Simulation summary

compound & space group & case & method & remark & result & lab value \\
\hline
PbSrTi2O6 & P4/mmm & at 2 GPa & DFT (PBEsol) & - & calculated minimum direct band gap 2.081 eV & - \\
Fe₃Mn₂Ni₃Pd₂ & P4/mmm, no. 123 & at the lattice parameters of Mn₂Fe₃Co₂Ni₃ & HSE06 hybrid DFT & - & electronic density of states near the Fermi level (within about 0.2 eV) 0.319 states/eV per atom; spin polarization near the Fermi level -38.48 %; largest atomic spin magnetic moment 3.750 Bohr magnetons & - \\
Nb₂O₁₁SrTa₂ & Cm, no. 8 & - & rSCAN & - & calculated band gap 3.74 eV & - \\
AlAs₄BGa₆N₄ & P1, no. 1 & -1.5% equibiaxial strain in (001) & DFT (PBEsol) & - & energy difference ΔE with respect to the unstrained lattice 4.768 meV per atom; average in-plane normal stress (+ tensile, − compressive) -3.288 GPa & - \\
MoS₃TeW & - & 2D sheet, biaxial in-plane strain ε = +0.8% & WC & doubtful & EA 4.66 eV & - \\
Cu₂FePt₉ & P4/mmm, no. 123 & - & PET-OMat-S (machine-learned potential) & - & G_Hill 70.84 GPa; modulus of elasticity (Hill average) 190.4 GPa; C11 265.2 GPa; C12 171.5 GPa; C13 173.3 GPa; C33 266.7 GPa & - \\
CrNb₂Ru & Fm3̄m, no. 225 & - & DFT (PBEsol) & - & electronic density of states near the Fermi level (within about 0.2 eV) 0.492 states/eV per atom & - \\
C₆H₄S₄ & P2₁/c, no. 14 & P = 3 GPa & HSE06+D3(BJ) & - & calculated minimum direct band gap 1.813 eV; reciprocal of the direction-averaged inverse hole effective mass 1.555 m_0 & - \\
Al₁₀TaW & P312, no. 149 & - & HSE06 hybrid DFT & - & volume 15.6 Å³/atom & - \\
H₂La₂STe & P3̄m1, no. 164 & [11̄00] axis strained uniaxially by +2% & HSE06 hybrid DFT & - & volume 20.4 Å³/atom & - \\
Cd₂Fe₃In & P4/mmm, no. 123 & - & DFT-LDA & - & bulk modulus 134 GPa & - \\
Al₄Ni₃Rh & P4/mmm, no. 123 & - & DFT (PBEsol) & - & C33 236.8 GPa; C44 124.3 GPa; ν_VRH 0.321 & - \\
PdPtV₆ & Pm3̄, no. 200 & - & MACE-MPA-0 (machine-learned potential) & - & longitudinal sound velocity vl (polycrystalline) 5.524 km s⁻¹; vt (polycrystal) 2.864 km s⁻¹; θD^el 397.4 K & - \\
CaPt₄Sb₄Sr & P4mm, no. 99 & - & WC & - & calculated band gap 0.00 eV & - \\
Al₃B₂N₄P & I4̄m2, no. 119 & - & r2SCAN meta-GGA & - & volume 9.8 Å³/atom & - \\
Cd5BeS3Se3 & P3m1 & - & HSE06@PBE & - & calculated band gap 1.59 eV & - \\
AuCeGe & P6₃mc, no. 186 & -2.4% equibiaxial strain in (112̄0) & DFT-LDA & - & spin polarization near the Fermi level 79.58 %; largest atomic spin magnetic moment 0.768 Bohr magnetons & unstrained AuCeGe (P63mc): ordered moment = 1.05 μB (for Ce, 1.5 K, neutron powder diffraction) \\
AlAuNd & P6̄2m, no. 189 & at the lattice parameters of NdCuAl & r2SCAN meta-GGA & - & spin polarization near the Fermi level 59.81 %; largest atomic spin magnetic moment 2.841 Bohr magnetons & - \\
As₄KN₃O₆ & P6/mmm, no. 191 & - & MACE-MPA-0 (machine-learned potential) & doubtful: it includes the strain energy of another functional's geometry & enthalpy of formation -1.04 eV/atom & - \\
HfNi₂Si₂ & I4/mmm, no. 139 & [110] axis strained uniaxially by +1% & sX-LDA & - & calculated band gap 0.00 eV & - \\
Al₂GaInN₄ & C2/m, no. 12 & at the lattice parameters of ScInAl₂N₄ & DFT (PBEsol) & - & G_Hill 121.6 GPa; modulus of elasticity (Hill average) 300.0 GPa; ν_VRH 0.234; longitudinal sound velocity vl (polycrystalline) 7.598 km s⁻¹; vt (polycrystal) 4.478 km s⁻¹ & - \\
AlCo₂Fe₂ & R3̄m, no. 166 & - & PBEsol+SOC & - & electronic density of states near the Fermi level (within about 0.2 eV) 0.558 states/eV per atom; largest atomic spin magnetic moment 2.395 Bohr magnetons; magnitude of the largest atomic orbital magnetic moment 0.052 Bohr magnetons & - \\
AlIn₂P₃ & C2/m, no. 12 & +0.75% equibiaxial strain in (001) & DFT (PBEsol) & - & electronic density of states near the Fermi level (within about 0.2 eV) 0.317 states/eV per atom; energy difference ΔE with respect to the unstrained lattice 0.867 meV per atom; average in-plane normal stress (+ tensile, − compressive) 0.858 GPa & - \\
C₇H₅NO₅ & P1̄, no. 2 & +1.6% equibiaxial strain in (100) & DD-r²SCANH & - & calculated band gap 5.17 eV & - \\